## Sr2Hf3S8 (C2/m), at 2 GPa
r²SCAN results
atomic volume: 25 Å3/atom

## Hf₃VC₄ (#221)
GGA-PBEsol results
incompressibility: 259 GPa

## In₃Al₂P₃As₂ (#44), (001)-plane biaxial strain: +2%
r2SCANh results
theoretical energy band gap: 1.7 eV

## Ag₂B₂TeSe₃ (#5)
SevenNet-l3i5 (machine-learned potential) results
atomic volume: 21 Å3/atom

## NiTaF₆ (#225)
mBEEF results
remark: doubtful: it includes the strain energy of another functional's geometry
formation energy from the elements: -2.8 eV atom⁻¹

## GaAlTe₂ (#62)
PET-OMat-S (machine-learned potential) results
G_VRH: 13.18 GPa
polycrystalline Young's modulus (Hill): 31.26 GPa
Poisson's ratio (Voigt–Reuss–Hill average): 0.186
aggregate compressional wave velocity VP: 2.691 km/s
polycrystalline shear wave velocity: 1.671 km/s
ΘD (elastic): 174.7 K

## Mg₂CdN₂ (#12)
GGA-PBEsol results
lowest optical-branch frequency at the BZ center (negative for an imaginary mode): 66.28 cm⁻¹

## YCo₃B₂ (#191)
r²SCAN results
lattice constant a: 5.000 Å
cell parameter along the c axis: 2.956 Å
crystal density: 7.455 g/cc
average nearest-neighbour interatomic distance: 2.203 Å
shortest Co–X distance (X in the first shell): 2.066 Å
longest Co bond length in the first coordination shell: 2.066 Å
measured: a = 5.033 Å (298 K)

## RbPN₂ (#227)
rVV10 results
atomic volume: 13 Å3/atom

## B2 AuMg (#221)
LDA results
density of electronic states g(E) within roughly 0.2 eV on either side of the Fermi level: 0.283 states/eV per atom
⟨vF⟩: 13.41 10⁵ m/s

## PbCdTe₂ (#156)
LDA results
theoretical energy band gap: 0.5 eV

## Co₂B (#12)
WC results
magnetic moment: 0.6 μB/atom
measured: Co2B (I4/mcm): net moment 0.54 μB/atom (at a low temperature, by magnetometry, on a single crystal)